Co₉B₂Si₄ (I4̄2m), neutral vacancy on the cobalt sublattice (12-fold site), 30-atom cell, from the pure elements by DFT-HSE06 (remark: doubtful: it includes the strain energy of another functional's geometry) => formation energy 1.84 eV
Ca₃Pd₂Au₇ (C2/m) by DFT-PBEsol => density of states N(E) averaged over approximately EF ± 0.4 eV 0.375 states/eV per atom
Au₂AgIn (I4̄m2) by PET-OMAD-S (machine-learned potential) => average volume per atom 17.8 Å³ per atom
HgZn₂SSe₂ (I4̄m2), neutral mercury antisite on the selenium site, 30-atom cell, from the pure elements by PET-OMat-S+D3(BJ) (machine-learned potential) => formation energy 2.18 eV
YInO3 (Pnma), Ti substituting for In, 1 in 8 by DFT-HSE06 => a-axis length 5.769 Å, b 8.082 Å, unit-cell edge length c 5.453 Å, average distance from the dopant site to its 6 nearest neighbors 2.075 Å, ΔV_atom/V_atom -1.286 %
DyCo₂Ge₂ (I4/mmm) by PET-OMat-S (machine-learned potential) => average volume per atom 15.8 Å³ per atom
Mg₂Hg₄S₂Te₃Se (P1) by PET-OMat-S+D3(BJ) (machine-learned potential) => formation enthalpy -0.43 eV/atom
FeIr₂Co₄ (Amm2) by DFT-PBEsol => formation enthalpy 0.04 eV/atom
Ti₄Pt₅Zn (P4/mmm), (101) face, 11.1 Å film by DFT-r2SCAN => density of states N(E) averaged over approximately EF ± 0.2 eV 0.745 states/eV per atom
Cd2Hg5Te7 (I-4m2), neutral Hg-on-Te antisite (site 2 of 4), 28-atom cell by LC-ωPBE (remark: doubtful: the run may have ended in a false, metastable or unconverged electronic or spin state) => computed largest Eg near the Fermi energy 1.214 eV, computed energy of the lowest unoccupied state relative to the highest occupied state 0.000 eV
NdNi₂Ge₂ (I4/mmm) by DFT-HSE06 => computed energy gap 0.00 eV
CsO₂Cl (Cmcm) by DFT-PBEsol => average volume per atom 22.7 Å³ per atom
VMnFeGa (F4̄3m), (110) face, 6.0 Å film by DFT-r2SCAN (remark: doubtful) => work function φ 4.55 eV
Pb2CdS3 (Immm) by DFT-HSE06 => computed energy gap 1.19 eV
ScTaRuIr (F4̄3m), neutral vacancy on the tantalum sublattice, 32-atom cell by DFT-PBEsol => density of states N(E) averaged over approximately EF ± 0.4 eV 0.636 states/eV per atom
SrAu₄ZnIn (I4̄m2), neutral interstitial oxygen atom, 28-atom cell, from the pure elements by DFT-PBEsol => formation energy -1.03 eV
SrGa₂Al (Pnma), (001) face, 11.4 Å film by r2SCAN+D3(BJ) (remark: doubtful) => density of states N(E) averaged over approximately EF ± 0.2 eV 0.370 states/eV per atom
CrCo₂GaC (P4/mmm), neutral vacancy on the carbon sublattice, 30-atom cell by DFT-PBEsol => density of states N(E) averaged over approximately EF ± 0.4 eV 0.834 states/eV per atom, spin polarization around the Fermi energy -16.61 %, net spin magnetization integrated over the cell 18.65 Bohr magnetons, largest atomic spin magnetic moment 1.581 Bohr magnetons
Cu₂GeSeTe₂ (Imm2) by DFT-PBEsol => average volume per atom 24.5 Å³ per atom
AgTlGeF₆ (F4̄3m), neutral germanium antisite on the silver site, 36-atom cell by DFT-r2SCAN => net spin magnetization integrated over the cell 0.999 Bohr magnetons, largest atomic spin magnetic moment 0.224 Bohr magnetons
Ga7Te10 (R32), Li substituting for Te (site 3 of 5), 1 in 20 by DFT-r2SCAN => a-axis length 14.69 Å, unit-cell edge length c 17.84 Å, average distance from the dopant site to its 2 nearest neighbors 2.803 Å, ΔV_atom/V_atom 0.133 %
BaYPt₂P₂ (P3̄m1), (112̄0) face, 4.1 Å film by DFT-PBEsol => surface energy per unit area 1.17 J m-2
La₃RhPt₂In₃ (P6̄2m), (101̄0) face, 19.9 Å film by r2SCAN+SOC => work function φ 3.01 eV
cubic BaSnO3 (Pm-3m) by r2SCAN+SOC => average volume per atom 14.1 Å³ per atom [observed: volume 13.87 Å³/atom (diffraction)]
B₅N₄P (I4̄), (100) face, 9.0 Å film by DFT-r2SCAN => electron affinity (EA) 3.58 eV
Sb4S3Te3 (P2/m), sheet, 1 layer by rMS-RPBEl => ionisation energy 4.82 eV
Al₃PAs₂ (P6₃mc), (101̄0) face, 10.3 Å film by vdW-DF-cx => electron affinity (EA) 3.96 eV
Bi3Sb3Se2Te7 (P3m1), S substituting for Te (site 7 of 7), 1 in 21 by optB88-vdW (remark: doubtful: it includes the strain energy of another functional's geometry) => substitution energy E_sub -0.32 eV
Cu₅Sb (C2/m), (010) face, 7.5 Å film by DFT-r2SCAN (remark: doubtful) => density of states N(E) averaged over approximately EF ± 0.2 eV 0.199 states/eV per atom
Co2Al2Si (P-3m1), Cd substituting for Al, 1 in 12 by DFT (LDA) (remark: doubtful: it includes the strain energy of another functional's geometry) => substitution energy E_sub 1.79 eV
K₂TeSe₃ (P2₁/c) by DFT-r2SCAN => a-axis length 10.26 Å, b 6.644 Å, unit-cell edge length c 13.24 Å, conventional unit cell angle β 105.1 degrees
Si₈C₇Ge (F4̄3m), neutral silicon antisite on the carbon site (site 1 of 2), 64-atom cell, from the pure elements by DFT-PBEsol => formation energy 2.08 eV